Experiment gives Bi2S3 (Pnma) a volume of 25.11 Å³/atom (diffraction). At the r2SCAN+D4 level, Bi2S3 (space group R-3m) shows a cell volume per atom of 26 Å³/atom. According to PBEsol, monoclinic W<sub>2</sub>ReO<sub>8</sub>F (space group C2/m) has a cell volume per atom of 14 Å³/atom. According to r2SCAN0, triclinic Rb<sub>3</sub>Ba<sub>2</sub>W<sub>2</sub>O<sub>8</sub>(AsO<sub>4</sub>) (space group P1) has a cell volume per atom of 21 Å³/atom. According to r2SCAN, AlSi2As (space group R3m) has a cell volume per atom of 22 Å³/atom.